Simulation summary

AlPd₂La [No. 194] by DFT-PBEsol -> elastic constant C33 116.1 GPa, elastic constant C44 30.10 GPa, Poisson's ratio (Hill average) 0.333, longitudinal speed of sound in a polycrystal 4.255 km/s, transverse speed of sound in a polycrystal 2.129 km/s, elastic Debye temperature 261.4 K
Mg₂Na₂PSb [No. 99] by TPSS -> mean electron mass 0.23 m_e
CuAu₃ [No. 221], -2% biaxial strain in the (110) plane by DFT (LDA) -> volume 15.2 Å³/atom; vs experiment: unstrained CuAu3 (Pm-3m): volume 15.58 Å³/atom (diffraction)
Al₂Sr₃As₄ [No. 15] by DFT-r2SCAN (remark: without LO-TO splitting) -> top optical phonon 347 cm-1